Simulation summary

Crystal & Space group & Case & measured & Method & Remark & Result \\
\hline
Co-Pd-Ni compound CoPd2Ni3 & Amm2, #38 & (010) surface plane, 5.6 Å film & - & r²SCAN & - & WF 4.71 eV \\
Nb5Te2S2 & C2/m, #12 & - & - & PET-OMat-S (machine-learned potential) & - & shear modulus (VRH average) 60.19 GPa; polycrystalline Young's modulus (Hill) 151.8 GPa; maximum zone-centre vibrational frequency of the computational cell 332.9 cm-1; νH 0.261; longitudinal wave speed cL in a polycrystal 5.004 km s⁻¹; aggregate shear-wave velocity VS 2.847 km s⁻¹ \\
δ′-NbN & P63/mmc & (10-10) surface, 5.2 Å film & - & BLYP & doubtful: it includes the strain energy of another functional's geometry & surface energy per unit area 1.72 J m⁻² \\
AuCuSn2 & P-3m1 & - & - & PBE & doubtful: it includes the strain energy of another functional's geometry & E_form -0.06 eV atom⁻¹ \\
AlPO4 & I-4 & neutral Cu interstitial, under -1.5% of biaxial strain in the (001) plane, 48-atom cell, from the pure elements & - & MACE-MPA-0 (machine-learned potential) & - & E_f 2.10 eV \\
CoCu5 & P2/m & (001) surface, 18.5 Å film & - & RPBE & - & net magnetic moment μ 0.24 μ_B/atom \\
ordered Sn0.5Ge0.5Se & Pmc21, #26 & two-dimensional structure, 2 layers & - & GLLB-SC & - & theoretical band gap 1.46 eV \\
ordered Ge0.4Si0.6 (001) & C2/m, #12 & 10.6 Å film, hydrogen-capped & - & PBEsol & - & VBM depth below vacuum 4.85 eV \\
ordered NbPSe0.25S0.75 & C2, #5 & - & - & PET-MAD-S 1.6 (machine-learned potential) & - & cell volume per atom 16.6 Å³ per atom \\
ordered GeSe0.25S0.75 & - & two-dimensional structure & - & PBE & - & mean nearest-neighbour (NN) spacing 2.440 angstrom; vertical height h between the lowest and highest atoms 2.522 angstrom; lattice parameter a 7.540 angstrom; b 8.689 angstrom; average distance between Se and its 3 nearest neighbours 2.600 angstrom; average distance between S and its 3 nearest neighbours 2.468 angstrom \\
AlB3P2Sb2 & Cmm2, #35 & Zn dopant on a B site (next to 2 P and 2 Sb), 1 in 12 & - & PBEsol & - & electronic DOS in a window of about ±0.4 eV centered on the Fermi energy 0.147 states/eV per atom \\
Ta-Mo compound TaMo2 & Fmmm, #69 & (110) surface plane, 6.6 Å film & - & MACE-MPA-0 (machine-learned potential) & - & surface energy per unit area 3.19 J m⁻² \\
Pt2GeSi & Pmn21 & (100) surface, 5.4 Å film & - & PBEsol & - & WF 4.86 eV \\
Cu-Ga-Sn compound Cu6GaSn & P-6m2, #187 & - & - & optB86b-vdW & - & electronic DOS in a window of about ±0.4 eV centered on the Fermi energy 0.302 states/eV per atom \\
NiPt & R-3m & (10-10) surface, 3.9 Å film & - & PBE & - & net magnetic moment μ 0.59 μ_B/atom \\
wurtzite MgO (10-10) & - & 14.3 Å film & bulk MgO (Fm-3m): band gap = 7.83 eV & HSE06 & - & theoretical band gap 4.37 eV \\
RuVCN & P3m1, #156 & - & - & r²SCAN & - & lattice parameter a 2.823 angstrom; c lattice constant 10.79 angstrom \\
ordered ZnS0.5Se0.5 & P-4m2, #115 & under +3% of biaxial strain in the (001) plane & - & PBE & - & lattice parameter a 4.073 angstrom; c lattice constant 5.375 angstrom \\
1T-HfS2 & P-3m1 & sheet, 3 layers & - & PBE & - & VBM depth below vacuum 6.54 eV \\
lonsdaleite Si & - & - & Si (Fd-3m): volume = 20.02 Å³/atom (298 K, diffraction) & PBEsol & - & cell volume per atom 20.1 Å³ per atom \\
magnesium cadmium oxide (Mg2CdO3) & Immm, #71 & - & - & PBEsol & - & theoretical min. direct gap 2.499 eV \\
MgF2 & Pa-3 & O substituting for F, 1 in 16 & - & PBEsol & - & total spin moment ms of the cell 0.998 Bohr magnetons; largest on-site spin moment 0.698 Bohr magnetons \\
ScSbSeTe2 & Cm, #8 & two-dimensional structure, 2 layers & - & PBE+D3(BJ) & doubtful: the gap is so narrow that the bands may be crossed or inverted & theoretical band gap 0.13 eV \\
BiSbSe2Te & R3m & sheet, 2 layers & - & r2SCAN+rVV10 & doubtful & VBM depth below vacuum 5.66 eV \\